Simulation summary

Crystal	Space group	System	Method	Result	measured
Pd6Si2Ge	P-6	-	PET-OMat-S (machine-learned potential)	Voigt–Reuss–Hill shear modulus 48.91 GPa; Young's modulus E in the Hill approximation 133.6 GPa; maximum phonon frequency at Γ (simulation cell) 346.9 cm-1; energy relative to the composition-weighted average of Pd2Ge and Pd2Si in their P31m forms -13.54 meV per atom	-
(100)-oriented monoclinic TeSe surface	No. 5	16.5 Å thick layer	PBE	electron affinity 4.7 eV	-
GdFe3	R-3m	-	PET-OMat-S (machine-learned potential)	ΔEf 0.0 eV per atom	formation enthalpy = -37.2 kJ/mol (298 K, solution calorimetry in molten Al)
orthorhombic HfMoP2 (hafnium molybdenum phosphide)	No. 44	(010) slab, 6.8 Å thick layer	PBE	mean nearest-neighbor separation 2.505 Å; slab thickness between the outermost nuclei 5.603 Å; shortest interatomic contact 2.393 Å	-